- triclinic HfSnGe2Si2N8 (space group #1), neutral Ge monovacancy (V(Ge)) (site 1 of 2), 28-atom cell: WC calculated widest gap near the Fermi level 0.916 eV, calculated gap between filled and empty levels 0.143 eV
- vacancy-ordered double perovskite Rb2SnBr6 (space group Fm-3m): HSE03 calculated widest gap near the Fermi level 2.221 eV, calculated gap between filled and empty levels 2.140 eV
- beta-YPS, Ga-on-Si substitution (Ga(Si)), 16.7% Ga: GGA-PBE calculated widest gap near the Fermi level 4.671 eV, calculated gap between filled and empty levels 0.051 eV
- monoclinic KFeSe2 (space group #15), Mg-on-Fe substitution (Mg(Fe)), 1 in 8: GGA-PBE calculated widest gap near the Fermi level 0.285 eV, calculated gap between filled and empty levels 0.000 eV
- tetragonal lead monosulfide (space group #139), under +2.25% of biaxial strain in the (001) plane: r²SCAN calculated widest gap near the Fermi level 0.859 eV, calculated gap between filled and empty levels 0.859 eV [experimental value: unstrained PbS (phase not stated): band gap = 0.4 eV (195 K)]
- Ga2SbP (space group P-4m2), As substituting for P, 1 in 8: HSE06@PBE calculated widest gap near the Fermi level 0.750 eV, calculated gap between filled and empty levels 0.750 eV
- monoclinic ordered Si0.75Ge0.25O2 (space group #5), neutral antisite Ge on the Si sublattice (Ge(Si)) (site 1 of 2), 24-atom cell: HSE calculated widest gap near the Fermi level 6.207 eV, calculated gap between filled and empty levels 6.207 eV
- rhombohedral plumbous fluoride (space group #166), neutral Pb monovacancy (V(Pb)), under -3% of biaxial strain in the (111) plane, 24-atom cell: GGA-PBEsol calculated widest gap near the Fermi level 2.871 eV, calculated gap between filled and empty levels 0.942 eV [experimental value: undoped PbF2 (phase not stated): band gap = 5.8 eV (300 K)]
- YGe2SbTe5 (space group P3m1): PW91 calculated widest gap near the Fermi level 0.508 eV, calculated gap between filled and empty levels 0.508 eV
- orthorhombic ordered Mg0.75Zn0.25O (space group #65), neutral O monovacancy (V(O)) (next to 4 Mg and 2 Zn), 32-atom cell: HSE06@PBE calculated widest gap near the Fermi level 3.278 eV, calculated gap between filled and empty levels 3.278 eV
- orthorhombic boron thiophosphate (space group #23), neutral B monovacancy (V(B)), under +2.4% of biaxial strain in the (001) plane, 36-atom cell: rev-vdW-DF2 (remark: doubtful: the moment doesn't fit the electron count, so bands are partly filled on this k-mesh) calculated widest gap near the Fermi level 1.532 eV, calculated gap between filled and empty levels 0.000 eV [experimental value: undoped BPS4 (alloy, Ibam): band gap = 3.3 eV (UV-vis-NIR spectroscopy)]
- trigonal Cd5HgS5Se (space group #156), neutral Cd monovacancy (V(Cd)) (site 1 of 5), 36-atom cell: GGA-PBEsol (remark: doubtful: the moment doesn't fit the electron count, so bands are partly filled on this k-mesh) calculated widest gap near the Fermi level 0.587 eV, calculated gap between filled and empty levels 0.000 eV